We ran DFT-LDA on gamma-GaSe (R3m, No. 160) and found that its theoretical widest DOS gap near the Fermi level EF is 0.686 eV and its theoretical occupied-unoccupied gap is 0.686 eV. In the lab, GaSe (R3m) shows a band gap of 2.0 eV.

We ran DFT (PBEsol) on a neutral vacancy on the Mo sublattice in Ta₄NbMoC₃ (P3m1, No. 156) (vs. pure elements, 36 atoms/cell) and found that its defect formation enthalpy ΔHf is 4.1 eV.

We ran r2SCAN meta-GGA on Hf₂AlN (112̄0) (R3̄m, No. 166) (4.7 Å slab) and found that its theoretical band-gap energy is 0.0 eV.

When the (100) surface of HgSe (Pmn21) (9.8 Å film) is calculated with HSE06 hybrid DFT, the ⟨dNN⟩ is 2.624 angstrom, the separation of the film's two opposite outermost atomic planes is 8.791 angstrom and the shortest interatomic distance is 2.599 angstrom.

When TaRu₃Co₂Al₄ (Amm2, No. 38) is calculated with HSE06 hybrid DFT (remark: doubtful), the maximum atom-resolved spin moment is 1.042 Bohr magnetons.

When Ba₈LaYO₁₀ (P4, No. 75) is calculated with r2SCAN meta-GGA, the N(E) within ~0.4 eV of EF is 0.215 states/eV per atom and the energy of mixing ΔE_mix (reference states: Ba₄LaO₅ and Ba₄YO₅, both in space group I4) is -0.461 meV atom⁻¹.

When a neutral native Cd interstitial in CdZn₃O₄ (P2₁, No. 4) (vs. pure elements, 32 atoms/cell) is calculated with DFT-LDA (remark: doubtful: it includes the strain energy of another functional's geometry), the defect formation enthalpy ΔHf is 1.6 eV.

When a Sc atom occupying a Zn lattice site (site 1 of 8) in ZnS (P3m1, No. 156) (1 out of 24) is calculated with r2SCAN meta-GGA (remark: doubtful: the moment doesn't fit the electron count, so bands are partly filled on this k-mesh), the total magnetic moment per cell is 0.875 Bohr magnetons and the maximum atom-resolved spin moment is 0.495 Bohr magnetons.

When a Sn atom occupying an Al lattice site in AuAl (P3̄1m, No. 162) (1 out of 18) is calculated with r²SCAN+SOC (remark: doubtful: it includes the strain energy of another functional's geometry), the substitutional energy is 1.2 eV.

When a neutral vacancy on the Ag sublattice (site 2 of 2) in Ag₂MnAlS₄ (I4̄, No. 82) (32-atom host supercell) is calculated with DFT-LDA, the spin polarisation in the vicinity of the Fermi level is 92.90 %, the total magnetic moment per cell is 15 Bohr magnetons and the maximum atom-resolved spin moment is 4.051 Bohr magnetons.

When a neutral vacancy on the Sn sublattice (7-fold site) in Rh₃Sn₇ (Im3̄m, No. 229) (Sn-rich environment, 40 atoms per supercell) is calculated with SOGGA (remark: doubtful: it includes the strain energy of another functional's geometry), the defect formation enthalpy ΔHf is 1.1 eV.

When Ce₂Pd₂In (100) (P4/mbm, No. 127) (7.7 Å slab) is calculated with DFT (PBEsol), the net magnetization is 0.4 Bohr magnetons per atom.

When Zr₅TiN₆ (C2/m, No. 12) is calculated with HSE06 hybrid DFT, the N(E) within ~0.4 eV of EF is 0.328 states/eV per atom.

We ran PBEsol+DMFT on a Fe atom occupying an Al lattice site in MgAl₂O₄ spinel (1 out of 16) and found that its largest persistent d-electron local moment in the paramagnet is 4.713 Bohr magnetons and its instantaneous d-shell moment (maximum over sites) is 4.739 Bohr magnetons.

We ran r2SCAN meta-GGA on In₄AlGaP₂Bi₄ (C222, No. 21) and found that its theoretical density is 6.331 g/cm³, its ⟨dNN⟩ is 2.682 angstrom, its a is 6.314 angstrom, its unit-cell edge length b is 19.13 angstrom, its c is 6.315 angstrom and its mean bond length at the Ga site for 4-fold coordination is 2.735 angstrom.

When a C atom occupying a N lattice site (next to 2 Al and 2 Sc) in Sc₅Al₃N₈ (P4̄, No. 81) (1 out of 16) is calculated with DFT (PBEsol), the total magnetic moment per cell is 1 Bohr magnetons and the maximum atom-resolved spin moment is 0.472 Bohr magnetons.